Simulation summary

We ran HSE06 hybrid DFT on Li3K2I5 in C2/m, #12 and found that its volume is 35.3 Å³/atom.

We ran r2SCAN meta-GGA on WC-type MoN in P-6m2 and found that its volume is 10.1 Å³/atom. In experiments on MoN (P63mc), the volume is 10.01 Å³/atom (diffraction).

We ran DFT (PBEsol) on Ga4MoV3Hf4 in I-42m, #121 and found that its volume is 16.5 Å³/atom.

When ScIn4N5 in I-4m2 is calculated with MS0, the volume is 15.5 Å³/atom.

We ran DFT (PBEsol) on PbSnZrBa3O9 in P3m1, #156 and found that its volume is 14.7 Å³/atom.

When HfSnO4 in Cmmm is calculated with r2SCAN meta-GGA, the volume is 12.4 Å³/atom.

When N in C2/c, #15 (uniaxial [001] strain of -1%) is calculated with PET-OMAD-S+D3(BJ) (machine-learned potential) (remark: doubtful: it relaxed to a cell whose proportions differ from the given one's by over 8%), the volume is 23.0 Å³/atom.

We ran HISS on chalcopyrite AlCuS2 in I-42d, #122 (+3% (110) biaxial strain) and found that its volume is 19.3 Å³/atom. As measured, unstrained AlCuS2 (I-42d) has a volume of 18.38 Å³/atom (diffraction).

We ran HSE06 hybrid DFT on PbSn3S8 in R-3, #148 and found that its volume is 26.7 Å³/atom.

When ZnCd4STe4 in R3m, #160 (-1% (11-20) biaxial strain) is calculated with r2SCAN0, the volume is 31.1 Å³/atom.

We ran HISS+SOC on Al3W3Nb2TaTi3 in Imm2, #44 (+2% (001) biaxial strain) and found that its volume is 16.5 Å³/atom.

We ran PET-OMat-S (machine-learned potential) on Al3InSb4 in P3m1, #156 and found that its volume is 31.7 Å³/atom.

We ran r2SCAN meta-GGA on Ti4N2PAs in P-6m2, #187 and found that its volume is 12.5 Å³/atom.

We ran HSE06 hybrid DFT on RhIr3Fe in Cm, #8 (remark: not the ground state) and found that its volume is 13.7 Å³/atom.

We ran r2SCAN meta-GGA on Ru2AlTi in C2/m, #12 and found that its volume is 13.8 Å³/atom.

We ran AM05 on Y2Sr2O5 in C2/m, #12 and found that its volume is 15.9 Å³/atom.

We ran r2SCAN meta-GGA on Ti3Ta2NbW3Al3 in Cmm2 and found that its volume is 16.4 Å³/atom.

We ran MACE-MPA-0 (machine-learned potential) on Ga3ZrHf2 in Cmmm, #65 (+0.75% (001) biaxial strain) and found that its volume is 18.7 Å³/atom.

We ran r2SCAN meta-GGA on LuBa2PO6 in Fm-3m, #225 and found that its volume is 12.6 Å³/atom.

We ran r2SCAN+D3(BJ) on In3NbHf2Ti6 in Cmmm, #65 and found that its volume is 18.7 Å³/atom.

We ran DFT (PBEsol) on Si2SO3 in C2 and found that its volume is 16.7 Å³/atom.

We ran r2SCAN meta-GGA on Al3GaZn2O8 in R-3m, #166 (-1.2% (0001) biaxial strain) and found that its volume is 9.5 Å³/atom.

When LuBa2SbO6 in Fm-3m, #225 is calculated with r2SCAN+D3(BJ), the volume is 14.5 Å³/atom.

When ZnLiP in F-43m, #216 is calculated with DFT (PBEsol), the volume is 15.2 Å³/atom. In the lab, it shows a volume of 16.08 Å³/atom (diffraction).

When Sn2HfS4Se2 in Cm, #8 (-2.4% (001) biaxial strain) is calculated with HSE06+D3(BJ), the volume is 22.0 Å³/atom.

When Sn2CaSr5O2 in I4/mmm, #139 is calculated with vdW-DF2, the volume is 28.1 Å³/atom.

We ran HSE06 hybrid DFT on Sn3AlLu2O6 in C2/m, #12 and found that its volume is 15.0 Å³/atom.

We ran MACE-MPA-0 (machine-learned potential) on Cu4TaNb3O12 in C2 and found that its volume is 14.6 Å³/atom.

When C6Br4O6Ru2 in C2/m, #12 (under an applied pressure of 2 GPa) is calculated with r2SCAN+D3(BJ), the volume is 17.3 Å³/atom.

When Al2MoNaF6 in Fm-3m, #225 is calculated with r2SCAN meta-GGA, the volume is 15.5 Å³/atom.

When Mn2CaP2 in P-3m1, #164 is calculated with r2SCAN meta-GGA, the volume is 17.8 Å³/atom.

We ran optB86b-vdW on Zr2Hf in I4/mmm, #139 and found that its volume is 22.4 Å³/atom.